Calculated properties

GGA-PBEsol run on Mg8LaSb6 in R-3, (10-11) surface, 13.3 Å film finished: work function Φ = 3.8 eV
HSE run on Hf2Cu2GeSiSb2 in P-4m2 finished: calculated band gap Eg = 0.0 eV
GGA-PBEsol run on (010)-oriented orthorhombic W3Ti surface in Immm, 6.6 Å thin film finished: density of states within about 0.2 eV of the Fermi energy = 1.091 states/eV per atom
HSE run on SrWGaO5 in C2/c, (010) surface, 9.1 Å film finished: calculated direct band gap = 2.926 eV
GGA-PBEsol run on orthorhombic Ag3AsS4 in Pmn21, Ta atom occupying an Ag lattice site (site 2 of 2), 1 out of 12 finished: calculated widest DOS gap near the Fermi level EF = 0.743 eV, calculated gap between the highest occupied and lowest unoccupied levels = 0.127 eV
BEEF-vdW run on tetragonal Al2CuRh3 in P4/mmm, neutral vacancy on the Rh sublattice (14-fold site), 24-atom supercell, referenced to the pure elements (remark: doubtful: it includes the strain energy of another functional's geometry) finished: ΔEf = 2.1 eV
HSE12 run on (11-20)-oriented trigonal ZnMgS2 surface in P3m1, 5.8 Å thin film finished: CBM depth below vacuum = 2.7 eV
GGA-PBEsol run on monoclinic Au3RuIr4Ca4 in P2/m finished: density of states within about 0.4 eV of the Fermi energy = 0.687 states/eV per atom, polycrystalline shear modulus in the Voigt-Reuss-Hill approximation = 57.04 GPa, Hill Young's modulus EH = 151.0 GPa, largest normal-mode wavenumber at the simulation cell's Brillouin-zone center = 237.5 cm⁻¹, E_mix (ref. CaIrAu and CaIrRu, both Imma) = -21.59 meV atom⁻¹, ν_VRH = 0.324
r²SCAN run on tetragonal CuZrSc4 in P4/mmm, Pt atom occupying a Cu lattice site, 1 out of 4 finished: unit-cell parameter a = 3.212 Å, lattice constant c = 12.96 Å, average distance from the dopant site to its 8 nearest neighbors = 2.797 Å, lattice volume change on a per-atom basis = 0.686 %
r²SCAN run on delta-WN, Y atom occupying a W lattice site, 1 out of 18 (remark: doubtful: the cells may differ in a second way, such as a distortion that only some of them made, so their differences needn't come from the stated change) finished: energy of substitution = -3.3 eV
DFT-LDA run on YAu2Ga2 in I4/mmm, (100) surface, 4.0 Å film (remark: doubtful: it includes the strain energy of another functional's geometry) finished: surface energy γ = 1.5 J m-2
r²SCAN run on (100)-oriented tetragonal B3N2P surface in I-4m2, 4.2 Å thin film finished: surface energy γ = 1.7 J m-2
r2SCAN+rVV10 run on HfTiC2 in Pmmn, (100) surface, 9.5 Å film finished: work function Φ = 3.6 eV
r2SCAN+SOC run on (110)-oriented tetragonal AgY2Mg surface in P4/mmm, 10.4 Å thin film finished: density of states within about 0.2 eV of the Fermi energy = 0.989 states/eV per atom
vdW-DF-C09 run on (101)-oriented tetragonal Ag2PdSc3 surface in P4/mmm, 9.5 Å thin film (remark: doubtful: it includes the strain energy of another functional's geometry) finished: surface energy γ = 1.8 J m-2
HSE run on (001)-oriented tetragonal YLa4Se5 surface in I4/m, 6.0 Å thin film (remark: doubtful: it includes the strain energy of another functional's geometry) finished: surface energy γ = 0.4 J m-2
mBEEF run on orthorhombic VS2 in Cmce, two-dimensional crystal, 1-layer-thick film finished: largest atomic spin magnetic moment = 1.131 μB
HSE06+D3 run on Mg2Al2S2Se3 in P-3m1, sheet, 2 layers finished: calculated band gap Eg = 2.5 eV
r²SCAN run on monoclinic Sc6TeS4 in C2/m (remark: doubtful: the cell and its end members may not have kept one structure) finished: E_mix (ref. Sc6S5 and Sc6Te5, both C2/m) = 24.14 meV atom⁻¹
r²SCAN run on VTiC2, (11-20) thin film, about 7 Å thick, orientation given in the ordered crystal's axes, with chromium in place of the outermost vanadium finished: net magnetization = 0.3 μB per atom
GGA-PBEsol run on tetragonal CuAgCs2Br5Cl in I4mm finished: volume per atom = 30 Å^3/atom
r²SCAN run on CaRh4P3 in P4/mmm, neutral P-on-Ca antisite, 32-atom cell, from the pure elements finished: ΔEf = 4.2 eV
HSE run on orthorhombic AgAu5 in Amm2, neutral vacancy on the Au sublattice (site 2 of 5), Ag-rich limit, 36-atom supercell (remark: doubtful: it includes the strain energy of another functional's geometry) finished: ΔEf = 0.6 eV
WC run on (100)-oriented orthorhombic AlAg4Au surface in Cmmm, 7.8 Å thin film finished: surface energy γ = 1.3 J m-2
MACE-MPA-0 (machine-learned potential) run on wurtzite MgSe, S atom occupying a Se lattice site, 1 out of 18 finished: energy of substitution = -0.2 eV
vdW-DF3-opt2 run on NaCl-type CuO finished: volume per atom = 9 Å^3/atom; vs measured: CuO (C2/c): volume = 9.85 Å³/atom (diffraction)
PET-MAD-S 1.6 (machine-learned potential) run on (100)-oriented monoclinic CdAs2 surface in P21/c, 9.6 Å thin film finished: surface energy γ = 0.3 J m-2
MS0 run on AlZrTaO6 in P42nm, (100) surface, 4.7 Å film finished: calculated direct band gap = 4.204 eV
GGA-PBEsol run on La3InSn3 in C2/m finished: density of states within about 0.4 eV of the Fermi energy = 0.713 states/eV per atom, polycrystalline shear modulus in the Voigt-Reuss-Hill approximation = 29.60 GPa, Hill Young's modulus EH = 76.42 GPa, ν_VRH = 0.291, aggregate compressional wave velocity VP = 3.750 km/s, speed of sound (shear waves, polycrystal) = 2.037 km/s
AM05 run on trigonal Sn3AuCa3Ge2 in P31m, Sc atom occupying a Ca lattice site, 1 out of 9 finished: density of states within about 0.4 eV of the Fermi energy = 0.416 states/eV per atom
r²SCAN run on (010)-oriented orthorhombic Ga2Ca3Ge2 surface in Immm, 11.1 Å thin film finished: surface energy γ = 1.1 J m-2
optB86b-vdW run on monoclinic TiHf7C8 in C2/m, Sc atom occupying a Hf lattice site (site 4 of 4), 14.3% Sc substitution finished: density of states within about 0.4 eV of the Fermi energy = 0.207 states/eV per atom